DFT results

Task: estimate the r2SCAN result for tetragonal KSb₄F₁₃ (I4̄, tetragonal) (remark: without LO-TO splitting).
Answer: top optical phonon 578 cm⁻¹

Task: estimate the r2SCAN result for AuTaF6 (R-3) (remark: has imaginary modes; without LO-TO splitting).
Answer: top optical phonon 681 cm⁻¹

Measurements on BaSe (Fm-3m) find a highest zone-centre phonon of 100 cm⁻¹ (infrared reflection TO mode).
Task: estimate the r2SCAN+rVV10 result for cubic BaSe (Pm3̄m, cubic) (remark: without LO-TO splitting).
Answer: top optical phonon 87 cm⁻¹

Task: estimate the r2SCAN+U result for tetragonal V₂Co₂SrO₈ (I4₁cd, tetragonal) (remark: without LO-TO splitting).
Answer: top optical phonon 927 cm⁻¹

Task: estimate the r2SCAN+rVV10 result for triclinic C₄H₁₄MnN₈O₆ (P1̄, triclinic) (remark: without LO-TO splitting).
Answer: top optical phonon 3573 cm⁻¹

Q: What does r2SCAN+U give for orthorhombic VMnSb₂O₈ (Cmmm, orthorhombic) (remark: without LO-TO splitting)?
A: The top optical phonon is 751 cm⁻¹.

Task: estimate the r2SCAN+rVV10 result for AgCuIn2Te4 (I-42m) (remark: without LO-TO splitting).
Answer: top optical phonon 179 cm⁻¹

Task: estimate the r2SCAN result for half-Heusler SnNiTh (remark: without LO-TO splitting).
Answer: top optical phonon 153 cm⁻¹

Task: estimate the r2SCAN+U result for rhombohedral MoSc₃O₆ (R3̄, rhombohedral) (remark: without LO-TO splitting).
Answer: top optical phonon 683 cm⁻¹

Q: What does r2SCAN+rVV10 give for C16H10CdCl2N10S2 (P-1) (remark: without LO-TO splitting)?
A: The top optical phonon is 3275 cm⁻¹.

Task: estimate the r2SCAN+rVV10 result for Cu2Ga2Te3Se (C2) (remark: without LO-TO splitting).
Answer: top optical phonon 227 cm⁻¹

Q: What does r2SCAN give for hexagonal Pt₂Te (P6₃/mmc, hexagonal) (remark: without LO-TO splitting)?
A: The top optical phonon is 164 cm⁻¹.